Computed values

r2SCAN+U predicts that Cu3Os4O12 (C2/m) has an E_form of -0.96 eV/atom. HSE06 with spin-orbit coupling gives orthorhombic PdS2 (Pbca) a theoretical bandgap of 0.81 eV. As measured, it has a band gap of 0.7 eV.